Crystal & Symmetry & Case & lab value & Method & Remark & Result \\
\hline
fluorite-type platinum dialuminide & - & - & formation enthalpy = -252 kJ/mol (quoted from the de Boer and Pretorius compilations) & HSE06 & - & E_f -1.01 eV per atom \\
CaMgSbH & P-6m2, #187 & - & - & PET-MAD-S 1.6 (machine-learned potential) & - & cell volume per atom 20.7 Å³/atom \\
V2B3 & Cmcm, #63 & - & formation enthalpy = -0.71551 eV/atom (298 K) & AM05 & doubtful: it includes the strain energy of another functional's geometry & E_f -0.87 eV per atom \\
TiZrTa2Ge2 & I4mm, #107 & - & - & r2SCAN & - & average DOS within approximately ±0.4 eV of the Fermi level 0.511 states/eV per atom \\
LaIrPdSb2 & P4/nmm & - & - & r2SCAN & - & average DOS within approximately ±0.4 eV of the Fermi level 0.403 states/eV per atom \\
Ti2AgAu & Pmm2, #25 & SL with (m, n) = (3, 3) & - & HISS & - & net magnetization 0.83 μB per atom \\
M'-type gadolinium tantalate & - & - & - & PBEsol & - & average bond length from Gd to its 8 closest atoms 2.388 Å \\
Ni6SiGe & R-3m & 2 + 2 superlattice & - & MACE-MPA-0 (machine-learned potential) & - & E_f -0.36 eV per atom \\
Sr3MgSe4 & P4/mmm & - & - & SCAN+rVV10 & - & harmonic mean of the directional hole effective masses 0.495 m₀ \\
scandium(III) selenide (Sc2Se3) & - & two-dimensional crystal, bilayer, parallel stacking, Se over Sc & - & r²SCAN+D3(BJ) & - & electron affinity (EA) 4.96 eV \\
VSe2H & - & two-dimensional crystal, bilayer, 180° twist, Se on top of Se & - & HSE06+D3 & - & computed Eg (direct) 2.569 eV; bilayer E_bind per unit area 0.269 J/m² \\
MgSiSb2 & I-42d & - & - & TPSS & doubtful: it includes the strain energy of another functional's geometry & E_f -0.04 eV per atom \\
IrSnSe & P21/c & - & - & r2SCAN & - & cell volume per atom 20.4 Å³/atom \\
Al2SeSBr2 & Pm, #6 & - & - & TPSS & - & computed bandgap energy 2.75 eV \\
Fe3CuBi2Sb2Te4 & P1, #1 & SL with (m, n) = (2, 2) & - & HSE06 & not the ground state & net magnetization 0.75 μB per atom \\
CdI2-type tin(IV) selenide & - & - & volume = 25.64 Å³/atom (diffraction) & r²SCAN+D3(BJ) & - & cell volume per atom 26.3 Å³/atom \\
YbPtSb & F-43m & - & - & HISS & - & cell volume per atom 24.1 Å³/atom \\
CaMgPN3 & Cm, #8 & SL with (m, n) = (1, 1) & - & RS-DDH & - & photon energy at which the absorption coefficient reaches 10 μm⁻¹ 5.743 eV; reflectance at 589 nm 11.23 %; refractive index at 589 nm 2.008; optical extinction coefficient at a wavelength of 589 nm 0.000; refractive index at 193 nm 2.626; optical extinction coefficient at a wavelength of 193 nm 0.372 \\
2H-CuAlO2 & P63/mmc & - & a = 2.863, c = 11.314 Å (delafossite, 2H); CuAlO2 (rhombohedral, R-3m): density = 5.104 g/cm³ (X-ray) & HSE06 & - & lattice constant a 2.855 Å; lattice parameter c 11.29 Å; theoretical density 5.108 g cm⁻³; nearest-neighbor distance averaged over all atoms 1.873 Å; average bond length from Al to its 6 closest atoms 1.908 Å \\
zircon-type gadolinium vanadate & - & - & volume = 13.86 Å³/atom (293 K, diffraction) & r2SCAN & - & cell volume per atom 13.8 Å³/atom \\
In3GaSe2S2 & Pm & - & - & MS0 & - & harmonic mean of the directional hole effective masses 0.409 m₀ \\
TiPt2Se3S3 & R3, #146 & SL with (m, n) = (1, 1) & - & PBEsol+DMFT & - & largest paramagnetic-state d-shell local moment at long times 0.000 Bohr magnetons; instantaneous d-shell moment (maximum over sites) 1.432 Bohr magnetons \\
ZrNiAuAl & P-3m1, #164 & - & - & r²SCAN-L & - & average DOS within approximately ±0.4 eV of the Fermi level 0.495 states/eV per atom \\
Hg3ZnSeSTe2 & P3m1 & 1 + 1 superlattice & - & AM05 & - & reflectance at 589 nm 32.63 %; refractive index at 589 nm 3.447; optical extinction coefficient at a wavelength of 589 nm 0.832; refractive index at 193 nm 1.670; optical extinction coefficient at a wavelength of 193 nm 1.954 \\
tetragonal molybdenum digermanide & - & - & MoGe2 (Pnma): volume = 15.65 Å³/atom (diffraction) & PET-MAD-S 1.6 (machine-learned potential) & - & cell volume per atom 15.0 Å³/atom \\
WNiRh & C2/m, #12 & SL with (m, n) = (2, 2) & - & SevenNet-0 (machine-learned potential) & - & bulk modulus B 278 GPa \\
Hf4GaGe & P4/mbm, #127 & SL with (m, n) = (2, 2) & - & PET-MAD-S 1.6 (machine-learned potential) & - & bulk modulus B 111 GPa \\
MnIr2Co & P4/mmm, #123 & - & - & PBEsol+SOC & - & net magnetization 0.48 μB per atom \\
Ta5Nb5Mn2 & Pmma & 2 + 2 superlattice & - & MS-PBEl & doubtful: it includes the strain energy of another functional's geometry & E_f -0.01 eV per atom \\
TiNbC & P3m1, #156 & SL with (m, n) = (1, 1) & - & r²SCAN+SOC & doubtful: it includes the strain energy of another functional's geometry & E_f -0.67 eV per atom \\
CaFeRuNi3 & P6/mmm, #191 & SL with (m, n) = (1, 1) & - & LDA & doubtful: it includes the strain energy of another functional's geometry & E_f 0.12 eV per atom \\
cubic LAO & - & - & - & evGW0@r²SCAN & - & median of the energy distribution of optical transitions 10.93 eV \\